Simulation summary

| crystal | symmetry | experiment | theory | resistivity at 300 K [μΩ cm] |
|---|---|---|---|---|
| YAg | Pm-3m | - | DFT (r2SCAN) | 18 |
| Heusler Pd2HfIn | - | - | DFT (r2SCAN) | 56 |
| MnCoGe | P3m1 | - | DFT (PBEsol) | 49 |
| Mg3Zr12Zn | P4/mmm | - | DFT (r2SCAN) | 110 |
| GdRhSi3 | I4mm | - | DFT (PBEsol) | 34 |
| Hf4BiAsP2 | P-6m2 | - | DFT (r2SCAN) | 35 |
| LaCuSb2 | P4/nmm | - | PBEsol with spin–orbit coupling | 28 |
| Ca2NiPt2 | Immm | - | PBEsol with spin–orbit coupling | 15 |
| LaTe2 | Pma2 | - | PBEsol with spin–orbit coupling | 44 |
| Hf | P63/mmc | Hf (hcp, P63/mmc): resistivity 32 μΩ cm | PBEsol with spin–orbit coupling | 50 |
| Zr4C3N | Pm-3m | - | DFT (r2SCAN) | 17 |
| Nb3S4 | P63/m | - | DFT (r2SCAN) | 390 |
| Sr4Pd5P5 | Cmcm | - | DFT (PBEsol) | 40 |
| fcc Li | - | Li (Im-3m): resistivity 8.55 μΩ cm (273 K, conductivity) | DFT (r2SCAN) | 9 |
| Ti3N | R-3c | - | DFT (r2SCAN) | 81 |
| AlB2-type TaB2 | P6/mmm | resistivity 14 μΩ cm (298 K, probably sintered sample) | DFT (r2SCAN) | 12 |
| fluorite-type LuH2 | - | resistivity 9.3 μΩ cm (cubic fluorite, 295 K, four-probe resistivity) | DFT (r2SCAN) | 14 |
| Sc4AgGa3 | P4/mmm | - | DFT (r2SCAN) | 49 |
| MgPdPt4Sb | P4/mmm | - | DFT (r2SCAN) | 10 |
| Ni3PtSi4 | P21/m | - | DFT (r2SCAN) | 17 |
| PtTe | R-3m | - | PBEsol with spin–orbit coupling | 15 |
| CoRu3 | P-6m2 | - | DFT (PBEsol) | 10 |
| AuCu3-type LaSn3 | - | resistivity 19.5 μΩ cm (AuCu3 type, single crystal, 300 K, four-probe dc) | PBEsol with spin–orbit coupling | 22 |
| ZrTe4 | P4/mcc | - | PBEsol with spin–orbit coupling | 67 |
| La3V2N6 | I4/mmm | - | DFT (r2SCAN) | 73 |
| PrRuGe | P4/nmm | - | DFT (r2SCAN) | 61 |
| HfZr4C5 | I4/mmm | - | PBEsol with spin–orbit coupling | 18 |
| Ba3Nb2O7 | I4/mmm | - | DFT (r2SCAN) | 20 |
| HfGeS | P4/nmm | - | PBEsol with spin–orbit coupling | 22 |
| alpha-MnBi | - | resistivity 55 μΩ cm (low-temperature phase, NiAs type, single crystal, 298 K) | DFT (PBEsol) | 15 |
| PaO2 | Fm-3m | - | PBEsol with spin–orbit coupling | 48 |
| Nb2CAs MAX phase | P63/mmc | resistivity 130 μΩ cm (211 MAX phase, 300 K) | DFT (r2SCAN) | 18 |